Calculated properties

Crystal, Symmetry, System, Theory, Remark, Result, lab value
WMo2CrN4, "P-6m2, No. 187", "(11-20) surface, 7.0 Å film", hybrid DFT (HSE06), -, electron work function 4.42 eV, -
Fr2PdBr6, "Fm-3m, No. 225", -, DFT (r2SCAN), doubtful, directionally averaged hole effective mass (harmonic mean) 1.622 m₀, -
HP2-silicon disulfide, "P2_1/c, No. 14", "silicon-site tungsten (WSi) (site 1 of 3), 1 in 12", DFT-PBEsol, -, substitution energy 2.51 eV, -
BaAu2BiSb, "P4/nmm, No. 129", "(100) surface, 9.9 Å film", SOGGA, -, density of electronic states g(E) within roughly 0.2 eV on either side of the Fermi level 0.385 states/eV per atom, -
ordered In0.6Al0.4P, "C2/m, No. 12", -, DFT-PBEsol, -, "density of electronic states g(E) within roughly 0.2 eV on either side of the Fermi level 0.437 states/eV per atom; Voigt–Reuss–Hill shear modulus 37.69 GPa; isotropic Young's modulus in the Voigt–Reuss–Hill (VRH) scheme 99.47 GPa; polycrystalline Poisson's ratio ν (Hill average) 0.319; speed of sound (longitudinal, polycrystalline) 5.357 km s⁻¹; shear sound speed (polycrystalline) 2.760 km s⁻¹", -
Hf3Co3Ga, Cmcm, "neutral Co vacancy (9-fold site), 42-atom cell, from the pure elements", vdW-DF2, doubtful: it includes the strain energy of another functional's geometry, defect formation energy 1.62 eV, -
ordered Zr0.2Ti0.8, "I4/m, No. 87", -, HSEsol, -, calculated bandgap 0.00 eV, -
Au10Zn2Bi, "P-1, No. 2", "neutral vacant zinc site (VZn), 26-atom cell", DFT (r2SCAN), -, density of electronic states g(E) within roughly 0.4 eV on either side of the Fermi level 0.341 states/eV per atom, -
ZrGa2Al, "I-4m2, No. 119", "neutral gallium-on-aluminum antisite defect (GaAl), 36-atom cell", hybrid DFT (HSE06), -, density of electronic states g(E) within roughly 0.4 eV on either side of the Fermi level 0.241 states/eV per atom, -
Ge4S6SeTe, "R3m, No. 160", -, rMGGAC, -, density of electronic states g(E) within roughly 0.4 eV on either side of the Fermi level 0.188 states/eV per atom, -
ScZn2, "P6/mmm, No. 191", "neutral vacant scandium site (VSc), 36-atom cell, Sc-rich", hybrid DFT (HSE06), doubtful: it includes the strain energy of another functional's geometry, defect formation energy 2.72 eV, -
ScIn2Hf4N7, "C2/m, No. 12", "neutral vacant nitrogen site (VN) (next to 6 Hf), 28-atom cell", DFT-PBEsol, -, density of electronic states g(E) within roughly 0.4 eV on either side of the Fermi level 0.280 states/eV per atom, -
Hf3Zr3VBi2, "P31m, No. 157", "neutral vanadium self-interstitial, 27-atom cell, from the pure elements", SevenNet-l3i5 (machine-learned potential), -, defect formation energy 2.35 eV, -
LaCoAl, Pbcm, -, DFT (r2SCAN), -, average volume per atom 19.8 Å³/atom, -
TaMo3Se7Te, P3m1, "neutral O interstitial, 36-atom cell", rVV10, "doubtful: the cells may differ in a second way, such as a distortion that only some of them made, so their differences needn't come from the stated change", density of electronic states g(E) within roughly 0.4 eV on either side of the Fermi level 0.276 states/eV per atom, -
KNCO, "R3m, No. 160", -, DFT (r2SCAN), -, calculated largest eigenvalue gap in the neighborhood of the Fermi level 4.858 eV; calculated energy gap between occupied and unoccupied states 4.858 eV, -
Ag3TaSe2Te2, "Cmm2, No. 35", -, DFT (r2SCAN), -, unit cell dimension a 8.690 angstrom; lattice constant b 9.233 angstrom; unit-cell parameter c 6.324 angstrom, -
AgSn5, "Fmmm, No. 69", "neutral vacant tin site (VSn) (13-fold site), 24-atom cell", optB86b-vdW, -, density of electronic states g(E) within roughly 0.4 eV on either side of the Fermi level 0.464 states/eV per atom, -
β-bismuth ferrite, "Pnma, No. 62", -, DFT-PBEsol, not the ground state, density of electronic states g(E) within roughly 0.4 eV on either side of the Fermi level 0.624 states/eV per atom; spin polarisation of the electronic states near the Fermi level -56.00 %; largest atomic spin magnetic moment 2.850 Bohr magnetons, "BiFeO3 (R3c): ordered moment = 3.9 μB (for Fe, give or take 0.2, including the spin that spreads onto neighbouring oxygen, at 5 K, by inelastic neutron scattering, on a single crystal)"
ZrAuIn, "P6_3mc, No. 186", "(11-20) surface, 11.4 Å film", HISS, -, electron work function 4.42 eV, -
Sr2CaAu2, "P4/mbm, No. 127", -, MACE-MPA-0 (machine-learned potential), -, Voigt–Reuss–Hill shear modulus 13.94 GPa; isotropic Young's modulus in the Voigt–Reuss–Hill (VRH) scheme 36.32 GPa; elastic stiffness constant C11 42.03 GPa; elastic stiffness constant C12 20.17 GPa; elastic stiffness constant C13 27.03 GPa; elastic stiffness constant C33 45.49 GPa, -
RaSrHfSnO6, F-43m, "Nb substituting for Hf, 1 in 4", HLE16, -, total spin moment per cell 1.001 Bohr magnetons; largest atomic spin magnetic moment 0.881 Bohr magnetons, -
MnCo4Ga5, P4/mmm, "(110) surface, 5.9 Å film", DFT-PBEsol, -, average nearest-neighbor distance 2.431 angstrom; slab thickness between the outermost nuclei 4.358 angstrom; shortest nearest-neighbor distance 2.380 angstrom, -
MnIr2Ni6, "P-1, No. 2", -, DFT-PBEsol, not the ground state, average volume per atom 11.4 Å³/atom, -